crystal, space group, theory, "volume by a learned potential, on a structure that it relaxed and DFT didn't [Å³ per atom]", "formation energy by a learned potential, on a structure that it relaxed and DFT didn't [eV per atom]", "energy above rivals by a learned potential, on a structure that it relaxed and DFT didn't [meV per atom]", experiment
Ti4CN2F2, C2/m, "a learned potential, on a structure that the potential relaxed and DFT didn't", 10.84, -1.947, 164, -
MnIrB, Amm2, "a learned potential, on a structure that the potential relaxed and DFT didn't", 11.28, -0.257, 94, -
CsCeBSeO6, P-1, "a learned potential, on a structure that the potential relaxed and DFT didn't", 15.46, -2.396, 95, -
BiNbO4, P3, "a learned potential, on a structure that the potential relaxed and DFT didn't", 19.43, -2.055, 186, BiNbO4 (P-1): volume = 13.55 Å³/atom (diffraction)